Within vdW-DF2, BeGaB (F4̄3m) is found to have a volume of 10.8 Å³ per atom.
WMoSe₄ (Cm) was studied in r2SCAN+D3(BJ), where its volume equals 20.5 Å³ per atom.
Within PET-OMAD-S (machine-learned potential), Si4Ge3Sn (Cm) (-2% biaxial strain in the (001) plane) is found to have a volume of 22.7 Å³ per atom.
Within PET-OMat-S (machine-learned potential), SrAg₄In (F4̄3m) is found to have a volume of 22.2 Å³ per atom.
Lu₁₀CuAu (I4/mmm) (uniaxially strained by +1.2% along [001]) was studied in PBEsol, where its volume equals 25.2 Å³ per atom.
rock-salt CaTe (Fm-3m) was studied in PBEsol, where its volume equals 31.2 Å³ per atom. Experimentally, it has a volume of 31.93 Å³/atom (diffraction).
Within r2SCAN, Hf2TiMnAl3 (P6mm) (remark: doubtful) is found to have a volume of 17.3 Å³ per atom.
CuGaS₂ (R3̄m) was studied in r2SCAN, where its volume equals 19.2 Å³ per atom. Experimentally, CuGaS2 (I-42d) has a volume of 18.72 Å³/atom (diffraction).
Within MS-B86bl, Al5P4As (I-4m2) (-1.2% uniaxial strain along [100]) is found to have a volume of 21.2 Å³ per atom.
Within r2SCAN, BaMgBiF (P4/nmm) (+1% biaxial strain in the (001) plane) is found to have a volume of 27.2 Å³ per atom.
Within MS1, TaZrCN (P6₃mc) is found to have a volume of 11.8 Å³ per atom.
Ta₅MoN₆ (P6̄) was studied in PBEsol, where its volume equals 11.1 Å³ per atom.
Within PBEsol, Mg₂Zn₃Te₅ (I4̄m2) (uniaxially strained by +0.75% along [110]) is found to have a volume of 30.1 Å³ per atom.
Within r2SCAN+D3(BJ), NaAlAsH (P6₃mc) is found to have a volume of 18.2 Å³ per atom.
Within optPBE-vdW, Ba₃Ti₂S₇ (I4/mmm) (at 2 GPa) is found to have a volume of 23.9 Å³ per atom.
Ta₂CrIr (P4/mmm) (ε_biax = -3.6% in the (001) plane) was studied in LDA, where its volume equals 14.4 Å³ per atom.
Within r2SCAN+D4, MgCd₂S₃ (P3̄m1) (ε_biax = -0.5% in the (0001) plane) is found to have a volume of 19.1 Å³ per atom.
CsRbO₂ (Imm2) was studied in MS-PBEl, where its volume equals 26.4 Å³ per atom.
Within rev-vdW-DF2, Mn₂Ge (P6₃/mmc) (ε_biax = +1% in the (0001) plane) is found to have a volume of 12.7 Å³ per atom.
Within HSE06, Hf4N (Pm-3m) (-2.25% uniaxial strain along [001]) is found to have a volume of 18.2 Å³ per atom.
Ta₅Mo₃ (P4/mmm) was studied in optB86b-vdW, where its volume equals 16.9 Å³ per atom.
Within HISS+SOC, BiTaSe₄ (I4₁/a) is found to have a volume of 27.5 Å³ per atom.
Within r2SCAN, Nb₂Cr₃Co (R3̄m) is found to have a volume of 13.4 Å³ per atom.
MoVSi₂ (P2/m) was studied in TM, where its volume equals 13.4 Å³ per atom.
TiZr₄ (R3̄m) was studied in TM, where its volume equals 21.5 Å³ per atom.
Within vdW-DF2, Si₄As₇N (R3) is found to have a volume of 20.2 Å³ per atom.
Fr2Na3Cl5 (C2/m) was studied in OFR2, where its volume equals 29.6 Å³ per atom.
Within PET-OMat-S (machine-learned potential), InAlPAs (Cc) is found to have a volume of 24.8 Å³ per atom.
Within r2SCAN, Cs₂K₂AgAuSb₂ (P1̄) is found to have a volume of 37.8 Å³ per atom.
Within PET-OMat-S (machine-learned potential), ZrRuIrAl (F4̄3m) is found to have a volume of 15.7 Å³ per atom.
AlN (Fm-3m) (-0.5% biaxial strain in the (111) plane) was studied in PET-OMAD-S+D3(BJ) (machine-learned potential), where its volume equals 8.0 Å³ per atom. Experiment gives unstrained AlN (P63mc) a volume of 10.43 Å³/atom (diffraction).
Ru₂CO (R3m) was studied in PBEsol, where its volume equals 10.5 Å³ per atom.